With DFT (r2SCAN), we obtain for TaZnBi [I4/mmm] a density of 12.10 g/cm³, a mean distance to the nearest neighbour of 2.853 Å, a lattice constant a of 4.196 Å, a lattice constant c of 14.19 Å and a mean distance from the Ta site to its 12 nearest neighbours of 2.944 Å.
Calculations on LiRbGeF₆ [P312, trigonal] with DFT (r2SCAN) (remark: doubtful) yield a hole mass (harmonic mean over directions) of 8.222 m_e.
Calculations on TiCo2Ga [Fm-3m] with r2SCAN-L yield a density of states within about 0.2 eV of the Fermi level of 0.372 states/eV per atom, a mean Fermi velocity of 3.375 10⁵ m/s, a spin polarisation near the Fermi level of 90.77 % and a largest spin moment on one atom of 0.668 μB.
Calculations on Ra₄S₃O [C2/m, monoclinic] with DFT (r2SCAN) yield a mean electronic relative permittivity of 4.515 and a long-wavelength refractive index (mean over directions) of 2.125.
With DFT (r2SCAN), we obtain for intermetallic Ti₃FeAl₄ [P4/mmm, tetragonal] a computed band gap of 0.0 eV.
Measurements on Bi2WO6 (orthorhombic Aurivillius, Pca21) at ambient pressure find a highest zone-centre phonon of 816 cm⁻¹ (powder, 300 K, Raman). With DFT-PBEsol, we obtain for Bi₂WO₆ (bismuth tungstate) [Aea2, orthorhombic] (under 8 GPa pressure) (remark: without LO-TO splitting) a highest zone-center phonon of 1027 cm⁻¹.
With DFT-PBEsol, we obtain for Ge₃C [R3m, rhombohedral] a volume of 17 Å³ per atom.
With GW (G0W0 from r2SCAN), we obtain for intermetallic CsRbAuBi [Ama2, orthorhombic] a computed band gap of 1.6 eV.
With DFT-PBEsol, we obtain for BiInO₃ (bismuth indate) [Pnma, orthorhombic] a formation energy of -1.4 eV per atom.
With HSE06+D3, we obtain for GaAlO₂Cl₂ [Pmm2, orthorhombic] a volume of 16 Å³ per atom.
Calculations on Sn₃Ge₈Pb [P3m1, trigonal] with rev-vdW-DF2 (remark: without LO-TO splitting) yield a highest zone-center phonon of 238 cm⁻¹.
Calculations on NbRh2Al3 [P4/mmm] with hybrid DFT (HSE06) yield a formation energy of -1.0 eV per atom.
With DFT-PBEsol, we obtain for Ni₃Fe₃Sb₂As [P6̄, hexagonal] (remark: not the ground state; doubtful: the cell and its end members may not have kept one structure) an energy of mixing from FeNiAs and FeNiSb in the P-62m structure of -4.061 meV/atom.
With DFT (r2SCAN), we obtain for intermetallic IrNiCu [I4mm, tetragonal] a volume of 12 Å³ per atom.
Calculations on Cu₃AsS₄ [P4̄3m, cubic] (under uniaxial strain of +2% in the [110] direction, other dimensions fixed) with DFT (LDA) yield a density of states within about 0.2 eV of the Fermi level of 0.349 states/eV per atom.
With hybrid DFT (HSE06), we obtain for intermetallic AgAl₅ [P3̄m1, trigonal] a density of states within about 0.2 eV of the Fermi level of 0.318 states/eV per atom.
With DFT-PBEsol, we obtain for Ga₅P₄Sb [R3m, rhombohedral] a formation energy of -0.3 eV per atom.
With DFT-PBEsol, we obtain for ZnSc₂GeN₄ [I4̄, tetragonal] (remark: without LO-TO splitting) a highest zone-center phonon of 685 cm⁻¹.
Calculations on TiSiO₄ (titanium orthosilicate) [Cmmm, orthorhombic] (strained +4.5% in shear between [010] and [001]) with EV93 yield a computed band gap of 1.3 eV.
Calculations on GaCu₂BTe₄ [I4̄, tetragonal] with DFT-PBEsol yield a computed band gap of 0.7 eV.
Calculations on intermetallic Cu₃ZnAl₂ [P4/mmm, tetragonal] with GAM yield a lowest optical phonon at the zone centre (negative if imaginary) of 125.0 cm⁻¹.
With hybrid DFT (HSE06), we obtain for Ag2In [R3m] a density of states within about 0.2 eV of the Fermi level of 0.261 states/eV per atom.
In experiments on unstrained Si3N4 (P63/m), the volume is 10.40 Å³/atom (295 K, diffraction). With GFN1-xTB (tight binding), we obtain for β-silicon nitride [P6₃/m, hexagonal] (-1% strain applied along the [0001] axis) a volume of 11 Å³ per atom.
Calculations on YLaTe₂F₂ [P2/m, monoclinic] with CAM-B3LYP+SOC yield a computed band gap of 3.6 eV.
Calculations on MgPb₂SSe₂ [Imm2, orthorhombic] (under uniaxial strain of +1.5% in the [100] direction, other dimensions fixed) with hybrid DFT (HSE06) yield a computed band gap of 1.1 eV.
Calculations on intermetallic W₃Ta [Pmm2, orthorhombic] with hybrid DFT (HSE06) yield a volume of 17 Å³ per atom.
With TASK, we obtain for Fe3Rh4Ge [P4/mmm] (at 8 GPa) a magnetic moment of 1.6 μB per atom.
With LDA+SOC, we obtain for Ta4CP2N [P-3m1] (remark: doubtful: it includes the strain energy of another functional's geometry) a formation energy of -0.9 eV per atom.
With HSE06+BSE, we obtain for Ba₃Ta₂O₈ (barium tantalum oxide) [R3̄m, rhombohedral] a refractive index at 589 nm with excitons of 1.975.
With DFT-PBEsol, we obtain for Zr6Zn2P [P-62m] a volume of 19 Å³ per atom.
Experiment gives InP (P63mc) a band gap of 1.42 eV (nanostructure, 300 K, photoluminescence). Calculations on WZ indium phosphide (strained +1.5% in shear between [112̄0] and [0001]) with r2SCAN+D3(BJ) yield a computed band gap of 1.2 eV.
With DFT-PBEsol, we obtain for SrAg2Se2 [P-3m1] an elastic constant C13 of 39.30 GPa, an elastic constant C33 of 85.83 GPa, an elastic constant C44 of 10.29 GPa, a Poisson's ratio (Hill average) of 0.363, a longitudinal speed of sound in a polycrystal of 3.513 km/s and a transverse speed of sound in a polycrystal of 1.630 km/s.